LDA predicts that Ti₂RhPtSi₂ in P6̄m2 (using the Ti₂RhPtGa₂ cell parameters) has a near-Fermi-level density of states (DOS, window half-width ≈ 0.2 eV) of 0.603 states/eV per atom.
HSE06 predicts that RhSn₂ in I4/mcm ((001) biaxial strain, ε∥ = +2%, ε⊥ = 0) (remark: without LO-TO splitting) has a top zone-centre optical mode of 225 1/cm.
HSE06 predicts that ScPdCu₃Ni in R3m has a computed bandgap energy of 0.0 eV.
r²SCAN+D3(BJ) predicts that Pt₃Se₄Te₂ in P3m1 (under uniaxial strain of -0.8% in the [112̄0] direction) has a near-Fermi-level density of states (DOS, window half-width ≈ 0.2 eV) of 0.275 states/eV per atom, a ΔE vs. the undeformed cell of 0.521 meV atom⁻¹ and a longitudinal stress in uniaxial tension (+) or compression (−) of -0.980 GPa.
r2SCAN predicts that ZrAuMg4 in P6/mmm has a heat of formation of -0.1 eV atom⁻¹.
WC gives InGa₃TiSb₅ in R3m a near-Fermi-level density of states (DOS, window half-width ≈ 0.2 eV) of 0.406 states/eV per atom, a spin polarisation of the electronic states near the Fermi level of 91.77 % and a maximum local spin moment of 1.041 μ_B.
PBEsol gives CdSn3Se4 in P4/mmm (remark: without LO-TO splitting) a top zone-centre optical mode of 147 1/cm.
PBEsol predicts that TaAgGe₂ in P4/nmm has a heat of formation of -0.1 eV atom⁻¹.
vdW-DF-cx gives CaIr₂SiGe in I4mm a near-Fermi-level density of states (DOS, window half-width ≈ 0.2 eV) of 0.280 states/eV per atom.
PBEsol gives CsKAgSb in P2₁/m a shear modulus (VRH average) of 8.55 GPa, an aggregate Young's modulus Y (VRH) of 22.12 GPa, a Poisson's ratio (Voigt–Reuss–Hill average) of 0.293, a longitudinal wave speed cL in a polycrystal of 2.525 km/s and a polycrystalline transverse sound velocity of 1.367 km/s.
r2SCAN predicts that Hf₂ZrTi₃Nb₃Pd₃ in Cmm2 has an avg. distance from Zr to its 14 NNs of 3.064 Å.
r2SCAN gives GdSH in P6₃/mmc a lowest optical-branch frequency at the BZ center (negative for an imaginary mode) of 94.27 1/cm.
HSE06 predicts that Al3As2Sb in I-4m2 has a V/N of 25 Å³ per atom.
r2SCAN predicts that Cd2HgZnSeS3 in Pmm2 has a conduction-band effective mass of 0.11 m0.
PET-OMat-S (machine-learned potential) predicts that Mn2OsSi in F-43m (remark: not the ground state) has a bulk elastic modulus of 250 GPa.
OFR2 gives CaRhAl₅ in P4/mmm a V/N of 18 Å³ per atom.
HSE06 gives ordered Cs₀.₅K₀.₅LiO in Cm (remark: without LO-TO splitting) a top zone-centre optical mode of 662 1/cm.
HSE06 predicts that B2 PdAl ([110]–[001] shear strain: +2.25%) has a lowest optical-branch frequency at the BZ center (negative for an imaginary mode) of 214.7 1/cm.
evGW@r²SCAN predicts that InAl3P2As2 in Cmm2 (on the lattice of InAl3P2Sb2) has a computed minimum direct energy gap of 1.849 eV.
PET-OMAD-S (machine-learned potential) predicts that PdIn₂ in Fm3̄m has a bulk elastic modulus of 82 GPa.
PET-OMat-S (machine-learned potential) gives KSrBi in F4̄3m a V/N of 46 Å³ per atom.
r²SCAN+D3(BJ) gives TlAlSSe in Pm a computed bandgap energy of 0.3 eV.
PBEsol predicts that SrAs2O6 in P-31m has a lowest optical-branch frequency at the BZ center (negative for an imaginary mode) of 127.4 1/cm, an average lattice thermal conductivity at 300 K of 12.13 W/m-K, a κL perpendicular to c at 300 K of 15.04 W/m-K, a c-axis lattice thermal conductivity at 300 K of 6.298 W/m-K and an isotropic average of the lattice thermal conductivity tensor at 300 K in the absence of isotopic disorder of 12.18 W/m-K.
PET-OMat-S (machine-learned potential) gives HfLu2Au in P4/mmm a lowest optical-branch frequency at the BZ center (negative for an imaginary mode) of 69.62 1/cm.
r2SCAN gives InBiO₂ in P6₃/mmc a V/N of 17 Å³ per atom.
r2SCAN predicts that FeAlH₆ in R3̄ (remark: without LO-TO splitting) has a top zone-centre optical mode of 2054 1/cm.
DD-RSH-CAM gives KNbO3 in Amm2 (-1.2% biaxial strain in the (001) plane) a computed bandgap energy of 4.5 eV.
PET-OMat-S (machine-learned potential) gives ordered AlP₀.₁₂₅As₀.₇₅Sb₀.₁₂₅ in R3m a V/N of 24 Å³ per atom.
PBEsol predicts that PNO in P-4 has a V/N of 13 Å³ per atom.
HSE06 predicts that AgZn2InO4 in I-42m has a computed minimum direct energy gap of 1.184 eV.
Stillinger-Weber (force field) gives Cd₃Zn₃S₂Se₄ in P3m1 (under uniaxial strain of -0.8% in the [11̄00] direction) a V/N of 24 Å³ per atom.
HLE16 gives corundum-type gallium oxide an average high-frequency dielectric constant of 3.667, an orientationally averaged refractive index in the long-wavelength limit of 1.915 and a birefringence Δn (ne − no) of -0.021. As measured, it has an electronic permittivity of 3.69 (α, corundum). As measured, Ga2O3 (R-3c) has a refractive index of 2.01 (film, 269 nm, at 633 nm, spectroscopic ellipsometry).